Compound  Space group  System  Theory  Remark  Result  measured
ordered Hg0.25Mg0.75Te  Amm2, no. 38  -  LDA  -  calculated VBM–CBM gap 0.92 eV  -
ordered Mg0.4Cd0.6Te  I-4m2, no. 119  +1.6% uniaxial strain along [100]  PBEsol  -  lowest q = 0 optical phonon frequency ν_opt (minus sign if imaginary) 28.46 cm^-1  -
SrCuCl4  I4/mcm  -  HSE06  not the ground state; without LO-TO splitting  highest-frequency Γ mode without LO–TO splitting 287 cm^-1  -
ordered GaBr2I0.5Cl0.5  Cm, no. 8  -  rVV10  -  bulk modulus B 20 GPa  -
MoCo2  Fd-3m, no. 227  -  PBEsol+DMFT  -  highest long-lived on-site d-electron moment in the paramagnetic (PM) phase 0.409 μB; maximum instantaneous local moment of a d shell 1.816 μB; quasiparticle mass renormalization 1.537  -
AuSi  Immm, no. 71  on the lattice of CuSi  HSE06  -  mean density of states in a window of roughly ±0.2 eV centred on EF 0.158 states/eV per atom; ⟨vF⟩ 9.284 10⁵ m/s  -
Ba2TiSnO6  Fm-3m  -  MACE-MPA-0 (machine-learned potential)  -  average volume per atom 13.8 Å3/atom  -
LaGeN2F  Cmcm  -0.8% uniaxial strain along [100]  PET-OMat-S (machine-learned potential)  -  average volume per atom 16.2 Å3/atom  -
AsSeCl  P63mc  -  LDA  doubtful  total (electronic + ionic) dielectric constant 33.3  -
Pt2AgSn  Fm-3m, no. 225  -  rev-vdW-DF2  -  average volume per atom 17.5 Å3/atom  -
Zn2Sb2O7  C2/m, no. 12  -  PBEsol+D3(BJ)  -  mh* (harmonic average over directions) 2.653 m_0  -
C  Fd-3m  +1.2% biaxial strain in the (110) plane  r²SCAN  -  lowest q = 0 optical phonon frequency ν_opt (minus sign if imaginary) 1277 cm^-1; isotropic average of the lattice thermal conductivity tensor at room temperature 2097 W/m·K; mean κ_lat of the monoisotopic crystal at room temperature 3016 W/m·K  unstrained C (diamond, Fd-3m): thermal conductivity 2000 W/(m K)
zinc diphosphide (ZnP2)  I4122, no. 98  -  PBEsol  without LO-TO splitting  highest-frequency Γ mode without LO–TO splitting 466 cm^-1  -
Sc3GeSe2  Immm, no. 71  -  LDA  -  mean density of states in a window of roughly ±0.2 eV centred on EF 0.328 states/eV per atom; Hill-averaged shear modulus GH 60.72 GPa; Hill Young's modulus EH 149.6 GPa; Poisson's ratio νH in the Hill approximation 0.232; polycrystalline longitudinal elastic wave velocity vl 5.759 km s⁻¹; isotropic aggregate VS 3.403 km s⁻¹  -
AlCoRhNi  Pmmm, no. 47  -  RPA@PBEsol  doubtful: it includes the strain energy of another functional's geometry  energy of mixing ΔE_mix (reference states: AlCo2Ni and AlRh2Ni, both in space group P4/mmm) 9.514 meV per atom  -
Al2NP  P3m1  +1% biaxial strain in the (0001) plane  r2SCANh  -  calculated min. direct gap 0.857 eV  -
Tl4H3F  I4/mmm, no. 139  -  SevenNet-0 (machine-learned potential)  doubtful: it relaxed to a cell whose proportions differ from the given one's by over 8%  average volume per atom 19.7 Å3/atom  -
Pd3FeAg2  P4/mmm, no. 123  -  HSE06  -  net spin moment 0.68 Bohr magnetons per atom  -
Sn2PbSi5  Cm, no. 8  -  PBEsol  -  average volume per atom 25.5 Å3/atom  -
BaSe2Te  Cc, no. 9  -  PBEsol+SOC  doubtful: it includes the strain energy of another functional's geometry  ΔHf -0.94 eV per atom  -
GdTeSe2O  P4/nmm, no. 129  +1.2% shear strain between [100] and [001]  PET-OMat-S (machine-learned potential)  -  total energy per atom referenced to zero strain 0.172 meV per atom; shear stress σs 0.202 GPa  -
TaSi  Cmcm, no. 63  -  MACE-MPA-0 (machine-learned potential)  without LO-TO splitting  highest-frequency Γ mode without LO–TO splitting 416 cm^-1  -
CsKSe  P42/mmc, no. 131  on the lattice of CsRbSe  PBEsol  -  calculated min. direct gap 1.707 eV  -
alpha-germanium  -  -  r²SCAN  -  average volume per atom 22.8 Å3/atom  volume 22.63 Å³/atom (diffraction)